At the DFT-PBEsol level, Mn5O8 (C2/m) (-3.6% uniaxial strain parallel to [010]) shows a highest spin moment of any atom of 3.889 μB. Experimentally, unstrained Mn5O8 (C2/m) has an ordered moment of 2.4 μB (for Mn, 9 K, neutron powder diffraction). According to WC, PbRuO2S (P4/mmm) (remark: doubtful) has a highest spin moment of any atom of 0.166 μB. At the HSEsol level, HfWTi2O8 (Cmmm) (-3% uniaxial strain parallel to [100]) shows a highest spin moment of any atom of 0.553 μB. According to revPBE, CoCuRh4O8 (F-43m) has a highest spin moment of any atom of 2.471 μB. At the DFT-PBEsol level, nickel(III) phosphate (P3121) shows a highest spin moment of any atom of 1.891 μB. According to DFT-r2SCAN, SrMnSbF (P4/nmm) ((001) biaxial strain, ε = -0.75%) has a highest spin moment of any atom of 4.083 μB, a strain energy Es of 0.696 meV per atom and an average in-plane stress (σxx + σyy)/2 (tensile > 0) of -0.613 GPa. At the PBE+U level, K2Fe3TiF12 (C2/m) shows a highest spin moment of any atom of 3.780 μB. According to DFT-r2SCAN, Cr8Ag5O16 (P-1) has a highest spin moment of any atom of 2.750 μB. At the DFT-PBE level, Y3Co7B2 (P63/mmc) shows a highest spin moment of any atom of 1.280 μB. According to DFT (LDA), LiNbO3-type manganese metastannate (remark: not the ground state) has a highest spin moment of any atom of 3.949 μB. At the DFT-HSE06 level, LiFePO4 (I-4) shows a highest spin moment of any atom of 3.644 μB. Experiment gives LiFePO4 (olivine, orthorhombic, Pnma) an ordered moment of 4.09 μB (for Fe, quoted from earlier work). According to DFT-r2SCAN, FeNiAs2O8 (Pc) has a highest spin moment of any atom of 4.070 μB. According to DFT-HSE06, B-phase vanadium dioxide (biaxially strained by +2% in the (100) plane, cell otherwise fixed) has a highest spin moment of any atom of 0.842 μB. According to DFT-PBEsol, monoclinic iron(III) niobate (P2/c) (remark: not the ground state) has a highest spin moment of any atom of 3.696 μB. According to DFT-HSE06, TiVO4 (P21/c) (-1.5% biaxial strain in the (001) plane) has a highest spin moment of any atom of 0.990 μB. At the DFT-PBE level, SrMn12Fe (Fm-3c) shows a highest spin moment of any atom of 0.010 μB. At the rSCAN level, H2NiO2 (P-3m1) (pressure: 2 GPa) shows a highest spin moment of any atom of 1.656 μB. When H2NiO2 (beta, brucite type, P-3m1) at ambient pressure is measured, the ordered moment is 2 μB (powder, for Ni, neutron diffraction). At the PBE+U level, AgCrTaO5 (C2/c) shows a highest spin moment of any atom of 1.970 μB. According to revPBE, La2FeAlO6 (C2/m) has a highest spin moment of any atom of 4.035 μB. According to DFT-PBE, MnTe (P63/mmc) has a highest spin moment of any atom of 3.656 μB. As measured, it has an ordered moment of 4.35 μB (single crystal, for Mn, single-crystal neutron diffraction at 90 K). At the DFT-r2SCAN level, AgMn3F10 (Fddd) shows a highest spin moment of any atom of 3.850 μB. According to DFT-PBE, manganese tungstate (P2/c) has a highest spin moment of any atom of 4.405 μB. When it is measured, the ordered moment is 4.5 μB (wolframite, monoclinic P2/c, for Mn, 9 K, neutron diffraction). According to DFT-PBE, Sr2HfRuO6 (I4/m) (+3.38% shear, axes [110] and [001]) has a highest spin moment of any atom of 1.401 μB. According to DFT-PBEsol, Co3Pd (P-3m1) (+1.5% uniaxial strain along [0001]) has a highest spin moment of any atom of 1.920 μB, a strain energy Es of 2.667 meV per atom and a uniaxial stress (tension positive) of 4.825 GPa. According to DFT-r2SCAN, TlInVO4 (P-3m1) has a highest spin moment of any atom of 0.000 μB. At the LDA+U level, a 2D slab of ferric chloride shows a highest spin moment of any atom of 4.055 μB. According to PBE+U, Fe6NbPb4O16 (C2) has a highest spin moment of any atom of 4.190 μB. According to PBE+U, MgCuVO4 (Cmcm) has a highest spin moment of any atom of 0.000 μB. At the vdW-DF-cx level, CdMnS2 (Cm) (fixed CdZnS2 cell) shows a highest spin moment of any atom of 4.399 μB. According to PBE+U, Sr3LaCr2O8 (Amm2) has a highest spin moment of any atom of 2.870 μB. According to WC, HfTi2VO8 (P2) ((010) biaxial strain, ε = -0.8%) has a highest spin moment of any atom of 0.903 μB. According to DFT-r2SCAN, Ca2VNbO6 (P21/m) has a highest spin moment of any atom of 1.730 μB.